{"compound": "In2GaNAs2", "space_group": "P3m1", "method": "PET-MAD-S 1.6 (machine-learned potential)", "remark": "without LO-TO splitting", "highest Γ-point phonon frequency [cm⁻¹]": 596}
{"compound": "VSe2", "space_group": "P-3m1, trigonal", "system": "on the lattice of SnSe2", "method": "PBE+D3(BJ)", "remark": "without LO-TO splitting", "highest Γ-point phonon frequency [cm⁻¹]": 204}
{"compound": "TiW", "space_group": "Cmmm, orthorhombic", "system": "-3% biaxial strain in the (001) plane", "method": "PBE", "remark": "without LO-TO splitting", "highest Γ-point phonon frequency [cm⁻¹]": 243}
{"compound": "TiSiO4", "space_group": "Cmmm, orthorhombic", "system": "+1% biaxial strain in the (001) plane, other dimensions held", "method": "PBE", "remark": "without LO-TO splitting", "highest Γ-point phonon frequency [cm⁻¹]": 804}
{"compound": "GeSi2", "space_group": "Imm2, orthorhombic", "system": "+0.8% biaxial strain in the (001) plane", "method": "PBEsol", "remark": "without LO-TO splitting", "highest Γ-point phonon frequency [cm⁻¹]": 474}
{"compound": "Zn2SeTe", "space_group": "P3m1", "system": "+3% biaxial strain in the (0001) plane, other dimensions held", "method": "PBEsol+D3", "remark": "without LO-TO splitting", "highest Γ-point phonon frequency [cm⁻¹]": 208}
{"compound": "Fe2CO", "space_group": "R-3m, rhombohedral", "method": "PET-OMat-S (machine-learned potential)", "remark": "without LO-TO splitting", "highest Γ-point phonon frequency [cm⁻¹]": 330}
{"compound": "Y2Fe2O3S3", "space_group": "P-4m2", "method": "CHGNet 0.3.0 (machine-learned potential)", "remark": "without LO-TO splitting", "highest Γ-point phonon frequency [cm⁻¹]": 608}
{"compound": "TiHfCN", "space_group": "P4/mmm, tetragonal", "method": "MACE-MPA-0 (machine-learned potential)", "remark": "without LO-TO splitting", "highest Γ-point phonon frequency [cm⁻¹]": 558}
{"compound": "Mn2GeB", "space_group": "Pmn21, orthorhombic", "method": "MACE-MPA-0 (machine-learned potential)", "remark": "without LO-TO splitting", "highest Γ-point phonon frequency [cm⁻¹]": 539}
{"compound": "Cs2SnI6", "space_group": "Fm-3m, cubic", "method": "r2SCAN", "remark": "without LO-TO splitting", "highest Γ-point phonon frequency [cm⁻¹]": 159}
{"compound": "Cs4GaVP4", "space_group": "I222, orthorhombic", "method": "SevenNet-0 (machine-learned potential)", "remark": "without LO-TO splitting", "highest Γ-point phonon frequency [cm⁻¹]": 430}
{"compound": "Ba2H3NSe6", "space_group": "P-62m, hexagonal", "method": "r2SCAN", "remark": "without LO-TO splitting", "highest Γ-point phonon frequency [cm⁻¹]": 2345}
{"compound": "wurtzite GaP", "system": "+3% biaxial strain in the (0001) plane", "method": "PBE", "remark": "without LO-TO splitting", "highest Γ-point phonon frequency [cm⁻¹]": 345, "measured": "unstrained GaP (zinc blende, F-43m): highest zone-centre phonon 367 cm⁻¹ (Raman spectroscopy)"}
{"compound": "hcp Pd", "space_group": "P63/mmc, hexagonal", "method": "optB86b-vdW", "remark": "without LO-TO splitting", "highest Γ-point phonon frequency [cm⁻¹]": 219}
{"compound": "ordered Hg0.5Zn0.5S", "space_group": "R3m, rhombohedral", "system": "at 4 GPa", "method": "PET-MAD-S 1.6+D3(BJ) (machine-learned potential)", "remark": "without LO-TO splitting", "highest Γ-point phonon frequency [cm⁻¹]": 356}
{"compound": "NiCuAl2", "space_group": "P4/mmm", "system": "+2% uniaxial strain along [001]", "method": "PBEsol", "remark": "without LO-TO splitting", "highest Γ-point phonon frequency [cm⁻¹]": 343}
{"compound": "rhombohedral BaTiO3", "space_group": "R3m, rhombohedral", "system": "+1.5% biaxial strain in the (0001) plane", "method": "PBEsol", "remark": "without LO-TO splitting", "highest Γ-point phonon frequency [cm⁻¹]": 511, "measured": "unstrained BaTiO3 (R3m): highest zone-centre phonon 522 cm⁻¹ (single crystal, Raman scattering)"}
{"compound": "Hg2SeTe", "space_group": "P3m1", "method": "PBEsol", "remark": "without LO-TO splitting", "highest Γ-point phonon frequency [cm⁻¹]": 161}
{"compound": "NaLiTa2O6", "space_group": "R3, rhombohedral", "method": "SevenNet-l3i5 (machine-learned potential)", "remark": "without LO-TO splitting", "highest Γ-point phonon frequency [cm⁻¹]": 759}
{"compound": "MoSe2", "system": "two-dimensional structure, +2% uniaxial strain in its plane, at right angles to a shortest lattice vector", "method": "GFN1-xTB (tight binding)", "remark": "without LO-TO splitting", "highest Γ-point phonon frequency [cm⁻¹]": 299}
{"compound": "ordered Ge0.875Si0.125", "space_group": "Pmm2, orthorhombic", "system": "+3% biaxial strain in the (100) plane, other dimensions held", "method": "LDA", "remark": "without LO-TO splitting", "highest Γ-point phonon frequency [cm⁻¹]": 369}
{"compound": "SnPbSi6", "space_group": "P-42m, tetragonal", "method": "MACE-MPA-0 (machine-learned potential)", "remark": "without LO-TO splitting", "highest Γ-point phonon frequency [cm⁻¹]": 389}
{"compound": "Ag2PdH4", "space_group": "I4/mmm, tetragonal", "method": "LDA", "remark": "without LO-TO splitting", "highest Γ-point phonon frequency [cm⁻¹]": 1659}